Calculated properties

| Formula | Symmetry | Case | Functional | Remark | Result | measured |
|---|---|---|---|---|---|---|
| ternary skutterudite Rh2Ge3Se3(31-42) surface | R-3, no. 148 | - | r²SCAN+rVV10 | - | γ_surf 1.25 J m-2 | - |
| Mg10GeTe12 | P3, no. 143 | - | r2SCAN | - | density 3.90 g/cm^3; energy relative to competing phases 32 meV/atom; E_coh 2.99 eV atom⁻¹ | - |
| B2 NiMn | - | - | the RPA on formation and cohesion (on r²SCAN's orbitals) | - | RPA cohesive energy 3.54 eV atom⁻¹ | - |
| kesterite Cu2ZnSiS4 | I-4 | - | r2SCAN | - | magnetic moment per atom 0.00 μB per atom | - |
| kesterite SnCdAg2S4 | - | - | evGW0 | - | theoretical bandgap energy 1.64 eV | - |
| MoCuO4-III | - | element: O | r²SCAN+U | - | E_f(V_O) at the surface 2.78 eV | - |
| Y7AlTcSi7O28 | P1 | (1-10) surface | r2SCAN | may be polar | γ_surf 1.22 J m-2 | - |
| Pd7Fe | I4/mmm, no. 139 | - | r2SCAN | - | K0 185 GPa | - |
| Ba2NiNbO6 | Fm-3m | - | r²SCAN+U | - | K0 139 GPa | - |
| ReBiO4 | Cmcm, no. 63 | - | r2SCAN | - | volume 13.3 Å³/atom | volume 13.20 Å³/atom (diffraction) |
| InVO4 | Cmcm | - | r²SCAN+rVV10 | - | density 4.77 g/cm^3; energy relative to competing phases -57 meV/atom; E_coh 5.48 eV atom⁻¹ | InVO4 (phase not stated): density 4.61 g/cm³ (crystalline phase) |
| BiBaO3 | P-1, no. 2 | - | r2SCAN | - | Wulff-shape surface energy Σγ_hkl A_hkl/ΣA_hkl 0.56 J m-2; area fraction of the dominant facet family in the Wulff shape 22 %; equilibrium morphology flatness 1.28; degree of elongation of the equilibrium particle shape 1.14; Wulff crystal sphericity 0.90; E_f of a 5 nm nanoparticle -1.844 eV atom⁻¹ | - |
| In18AuSb5S36 | Pm, no. 6 | - | HSEsol | - | magnetic moment per atom 0.00 μB per atom | - |
| Zn2Fe | P4/mmm, no. 123 | - | r2SCAN | - | volume 15.8 Å³/atom | - |
| OsHf6Te2 | P-62m, no. 189 | - | PBEsol | - | density 13.66 g/cm^3; energy relative to competing phases 17 meV/atom; DOS(EF) 0.55 per eV per atom | - |
| LuPaO4 | P4/mmm | - | r2SCAN | - | volume 12.5 Å³/atom | - |